Calculated properties

At the PBEsol+D3(BJ) level, substitutional silicon on the gallium site in ordered Ga0.4Al0.6P in No. 8 (1 of 6 replaced) shows a theoretical maximum bandgap in the neighbourhood of the Fermi energy of 1.341 eV and a theoretical HOMO-LUMO gap of 0.000 eV.
As measured, undoped BaTiO3 (tetragonal, P4mm) has a band gap of 3.3 eV. At the DFT-PBEsol level, a neutral oxygen-site vacancy (next to 2 Ti) in barium titanium oxide (BaTiO3) in No. 6 (periodic cell with 30 atoms) (remark: doubtful: the moment doesn't fit the electron count, so bands are partly filled on this k-mesh) shows a theoretical maximum bandgap in the neighbourhood of the Fermi energy of 2.086 eV and a theoretical HOMO-LUMO gap of 0.000 eV.
According to HSE03, a neutral palladium-site vacancy in palladium copper oxide (PdCu2O4) in No. 15 (periodic cell with 28 atoms) has a theoretical maximum bandgap in the neighbourhood of the Fermi energy of 0.249 eV, a theoretical HOMO-LUMO gap of 0.249 eV and a maximum local spin moment of 0.526 μB.
When BiSI (Pnma) is measured, the band gap is 1.5 eV (powder, room-temperature diffuse reflectance). At the DFT-HSE06 level, demicheleite-(I) (BiSI) shows a theoretical maximum bandgap in the neighbourhood of the Fermi energy of 2.415 eV and a theoretical HOMO-LUMO gap of 2.415 eV.